At the r2SCAN meta-GGA level, Ti₂FeNi (P4/mmm) shows a formation energy of -0.29 eV per atom. When Ti2FeNi (alloy, Pm-3m) is measured, the formation enthalpy is -136.8 kJ/mol (300 K, solution calorimetry in liquid Al).
According to r2SCAN meta-GGA, C14 TbMg₂ has a formation energy of -0.10 eV per atom.
At the r2SCAN meta-GGA level, K₄HgNp₃O₁₂ (Im3̄m) shows a formation energy of -2.58 eV per atom.
At the r2SCAN meta-GGA level, Zr3Bi (P21/m) shows a formation energy of -0.27 eV per atom.
At the r2SCAN meta-GGA level, RbPbVO₅ (C2/c) shows a formation energy of -1.91 eV per atom.
At the r2SCAN meta-GGA level, Sc₂MgSnC (P4/mmm) shows a formation energy of -0.67 eV per atom.
At the r2SCAN meta-GGA level, Co₃Cu₂Al₈ (Cmmm) shows a formation energy of -0.32 eV per atom.
At the r2SCAN meta-GGA level, Ba₅SrAu₃ (P2/m) shows a formation energy of -0.57 eV per atom.
According to r²SCAN+rVV10, FrMnTe2 (C2/c) has a formation energy of -0.78 eV per atom.
According to r2SCAN meta-GGA, BaSr2Al5 (P63/mmc) has a formation energy of -0.31 eV per atom.
According to r2SCAN meta-GGA, Ag₂Ga₁₃ (R3̄m) has a formation energy of 0.11 eV per atom.
According to r2SCAN meta-GGA, Hf2CrPd (P4/mmm) has a formation energy of -0.29 eV per atom.
At the r2SCAN meta-GGA level, PdV₂S₄ (P1̄) shows a formation energy of -0.96 eV per atom.
At the r2SCAN meta-GGA level, ZnMnN (Cm) shows a formation energy of -0.26 eV per atom.
According to r²SCAN+rVV10, Fr2ZrAg2Po4 (C222) has a formation energy of -0.70 eV per atom.
At the r2SCAN meta-GGA level, Cs3Rb2ReO6 (C2/m) shows a formation energy of -1.77 eV per atom.
According to r2SCAN meta-GGA, MnFe₃ (Fm3̄m) has a formation energy of 0.12 eV per atom.
At the r²SCAN+rVV10 level, Cs₃Ag₄Cl₉ (R3̄m) shows a formation energy of -1.32 eV per atom.
According to r2SCAN meta-GGA, Ca₃Pd₅Al₂ (P4/mbm) has a formation energy of -0.74 eV per atom.
According to r2SCAN meta-GGA, Mn₄ZnAlC₂ (P6̄m2) has a formation energy of -0.14 eV per atom.
According to r2SCAN meta-GGA, MgIrAsO₆ (P3̄1c) has a formation energy of -1.50 eV per atom.
At the r2SCAN meta-GGA level, PtAu₂Sn₈ (C2/m) shows a formation energy of -0.11 eV per atom.
According to r2SCAN meta-GGA, Ca₂Pd₃Sb₄ (I4/mmm) has a formation energy of -0.77 eV per atom.
At the r2SCAN meta-GGA level, Fr₂ScF₅ (P4/mmm) shows a formation energy of -3.64 eV per atom.
At the r2SCAN meta-GGA level, FrClO₄ (P4₂/nmc) shows a formation energy of -0.72 eV per atom.
According to r2SCAN meta-GGA, La₂CuMnSe₅ (Cmc2₁) has a formation energy of -1.53 eV per atom.
At the r²SCAN+rVV10 level, Dy5C2Br9 (P21/c) shows a formation energy of -1.84 eV per atom.
At the r2SCAN meta-GGA level, Y₂Cu₂Al (P4/mbm) shows a formation energy of -0.35 eV per atom.
At the r²SCAN+rVV10 level, BaPrAlSe₄ (P2₁/m) shows a formation energy of -1.89 eV per atom.
According to r²SCAN+rVV10, Au₂GaAlSe₄ (I4̄) has a formation energy of -0.44 eV per atom.
According to r2SCAN meta-GGA, PuAlB₄ (Pbam) has a formation energy of -0.48 eV per atom.
According to r2SCAN meta-GGA, Ba₂Ga₃Al₅ (Ibam) has a formation energy of -0.39 eV per atom.